First-principles data

| Compound | Symmetry | System | expt. | Theory | Cell volume per atom [Å³/atom] |
|---|---|---|---|---|---|
| CuZrGe$_2$ | P4/nmm | - | - | r²SCAN | 16.5 |
| IrNiLa$_2$ | Amm2 | - | - | r²SCAN | 23.4 |
| Nb54F | P-4m2 | no spin | - | r²SCAN | 17.9 |
| Zn$_2$Rh$_3$Ti | Cmmm | - | - | r²SCAN+rVV10 | 13.5 |
| Ag2HfO3 | C2/m | - | - | r²SCAN | 15.0 |
| As$_4$Se$_4$ (tetraarsenic tetraselenide) | P2$_1$/c | - | volume = 26.61 Å³/atom (diffraction) | r²SCAN | 29.3 |
| Ti2NbC3 | Pnma | - | - | r²SCAN | 10.5 |
| Ca$_2$BNF$_{12}$ | R$\bar{3}$m | without spin polarization | - | r²SCAN0 | 14.3 |